CrSi2 (P6422): theory against experiment

C33: calculated: PET-OMat-S (machine-learned potential) 353.3 GPa; PW91 389.6 GPa; r2SCAN 457.8 GPa; r2SCAN+rVV10 464.2 GPa; MACE-MPA-0 (machine-learned potential) 424.6 GPa; PBE 410.6 GPa; PET-OMAD-S (machine-learned potential) 383.6 GPa; PBEsol 439.1 GPa | measured: 385.2 GPa (single crystal)
Density: calculated: PBE 5.04 g/cm³; r2SCAN 5.167 g/cm³; PBEsol 5.167 g/cm³ | measured: 5 g/cm³ (hexagonal, theoretical density); 4.988 g/cm³ (C40, X-ray); 4910 kg/m³, or 4.91 g/cm³ (C40); 4.98 g/cm³ (300 K)
Thermal expansion at 300 K: calculated: PET-OMAD-S (machine-learned potential) 7.837 10⁻⁶/K; PBEsol 7.511 10⁻⁶/K | measured: 13 10⁻⁶/K (hexagonal); 12.9 10⁻⁶/K